At the PBE+D3 level, ordered In0.5Al0.5N (R3m) (+0.8% [0001] uniaxial strain) shows a volume of 13 Å³/atom.

According to AM05, Ga2O2Se (I4/mmm) has a volume of 13 Å³/atom.

According to TPSS, AlBN2 (R3m) ((0001)-plane biaxial strain: +1%) has a volume of 8 Å³/atom.

In the lab, unstrained SiO2 (Fd-3m) shows a volume of 15.04 Å³/atom (diffraction). At the DFT (PBE) level, SiO2 (Fd-3m) (+3.6% [001] uniaxial strain) shows a volume of 18 Å³/atom.